Computed values

Measurements on NaMgF3 (Pnma) find a formation enthalpy of -1716 kJ/mol (298 K). Within SevenNet-l3i5 (machine-learned potential), CaIrO3-type sodium magnesium fluoride is found to have an E_form of -3.25 eV/atom.
Within rigid-ion Morse (force field), scandium pyrogermanate (Sc2Ge2O7) in Fd-3m (-1.6% biaxial strain in the (111) plane) is found to have an energy difference ΔE with respect to the unstrained lattice of 4.785 meV/atom and an average of the two in-plane principal stresses (tension taken as positive) of -4.862 GPa.
NiCu3Al3 in Cm was studied in PET-OMat-S (machine-learned potential) (remark: without LO-TO splitting), where its maximum zone-center phonon frequency (no LO-TO splitting) equals 371 cm^-1.
When SnO2 (Pbcn) is measured, the band gap is 3.74 eV (film, optical transmission). scrutinyite-type stannic oxide was studied in HSE06@PBE, where its computed lowest direct bandgap equals 3.285 eV.
InPbS2 in P4/mmm was studied in r²SCAN, where its volume equals 24.7 Å³ per atom.
Within HSE06@PBE, SnSiO4 in P2 (+1% biaxial strain in the (001) plane) is found to have a computed band gap of 4.44 eV.
Fe6Co5Ni in Cmmm was studied in PBEsol, where its DOS within ~0.4 eV of EF equals 0.947 states/eV per atom, its spin polarization ratio near the Fermi energy equals -66.05 % and its largest local magnetic moment (spin contribution) equals 2.705 μB.
NiCu7 in Cmmm was studied in PBE, where its DOS within ~0.2 eV of EF equals 0.381 states/eV per atom.
Within PBE, SnGePb6 in P-42m is found to have a volume of 40.3 Å³ per atom.
FeRu in P4/mmm was studied in PBE (remark: doubtful), where its volume equals 12.2 Å³ per atom.
BiSb3Se3Te3 in R3m (+0.8% biaxial strain in the (001) plane) was studied in PBE+D3(BJ), where its (001) out-of-plane strain equals -0.915 %.
Within rVV10, SnPtS2Se2 in P3m1 is found to have a volume of 22.8 Å³ per atom.
Within PBE, thortveitite-type magnesium pyroarsenate (+1% biaxial strain in the (001) plane) is found to have a first-shell Mg bond distance (max.) of 2.248 angstrom and a (001) out-of-plane strain of -0.865 %.
Sb2Ni4O9 in P21 was studied in PBE+U, where its volume equals 13.4 Å³ per atom.
GeBiSbTe4 in R3m (+2% biaxial strain in the (0001) plane) was studied in rev-vdW-DF2, where its (0001) out-of-plane strain equals -2.180 %.
Within PBE, InFeO3 in Pm-3m (on the lattice of LaFeO3) is found to have a computed band gap of 0.00 eV.
Within PBE+D3(BJ), TiSnS3Se in P3m1 (+1.6% biaxial strain in the (0001) plane) (remark: without LO-TO splitting) is found to have a maximum zone-center phonon frequency (no LO-TO splitting) of 353 cm^-1.
HfNF in F-43m (-1.2% uniaxial strain along [111]) was studied in PBEsol, where its volume equals 11.2 Å³ per atom.
MnFePt6 in P4/mmm was studied in PET-OMat-S (machine-learned potential), where its stiffness matrix element C44 equals 102.4 GPa.
Within PBE+U, NaEuSn in P63mc is found to have a computed k-mesh bandgap (can be wider than the actual bandgap, values under 0.1 eV given as 0) of 0.00 eV.
Within PBE, TaW in Cmmm (-2.4% biaxial strain in the (100) plane) is found to have a DOS within ~0.2 eV of EF of 0.686 states/eV per atom, a Fermi-surface average of vF of 6.709 10⁵ m/s, an energy difference ΔE with respect to the unstrained lattice of 22.45 meV/atom and an average of the two in-plane principal stresses (tension taken as positive) of -9.604 GPa.
Mn3Cu2TeO8 in R-3m was studied in PBE+U, where its unit-cell parameter a equals 6.153 angstrom and its unit-cell parameter c equals 15.61 angstrom.
EuCoPdAl9 in P-6m2 was studied in SevenNet-l3i5 (machine-learned potential), where its isotropic shear modulus μ (Hill approximation) equals 24.31 GPa, its Hill-averaged Young's modulus equals 66.48 GPa, its stiffness matrix element C11 equals 123.3 GPa, its stiffness matrix element C12 equals 83.91 GPa, its stiffness matrix element C13 equals 62.11 GPa and its stiffness matrix element C33 equals 101.6 GPa.
Within GW (G0W0 from PBE), InAl3N4 in Pm (+4.5% biaxial strain in the (001) plane) is found to have a computed band gap of 2.86 eV.
HfVTiN3 in P3m1 was studied in PBEsol, where its unit-cell parameter a equals 3.039 angstrom, its unit-cell parameter c equals 7.301 angstrom, its D_calc equals 9.081 g/cm3 and its average nearest-neighbor distance ⟨dNN⟩ equals 2.116 angstrom.
A two-dimensional (2D) nanosheet of molybdenum diselenide (MoSe2) (+2.4% uniaxial strain in its plane, at right angles to a shortest lattice vector) was studied in TPSS (remark: without LO-TO splitting), where its maximum zone-center phonon frequency (no LO-TO splitting) equals 347 cm^-1.
MgZn3O4 in P3m1 (+1.2% biaxial strain in the (0001) plane) was studied in rigid-ion Morse (force field), where its volume equals 11.8 Å³ per atom.
Cd4SeTe3 in R3m (+1% biaxial strain in the (10-10) plane) was studied in PET-OMat-S (machine-learned potential), where its energy difference ΔE with respect to the unstrained lattice equals 1.224 meV/atom and its average of the two in-plane principal stresses (tension taken as positive) equals 0.571 GPa.
Within PBE, VFeBC in Pnma is found to have a magnetic moment of 0.00 Bohr magnetons per atom.
Janus SnSSe in P3m1 (+0.8% biaxial strain in the (0001) plane) was studied in PBE+D3(BJ), where its computed lowest direct bandgap equals 1.036 eV.
Within optB88-vdW, TiSSe in P-3m1 (at 2 GPa) is found to have a DOS within ~0.2 eV of EF of 0.256 states/eV per atom.
Zn3InScO6 in R3m was studied in MACE-MPA-0 (machine-learned potential), where its lowest q = 0 optical phonon frequency ν_opt (minus sign if imaginary) equals 53.59 cm^-1.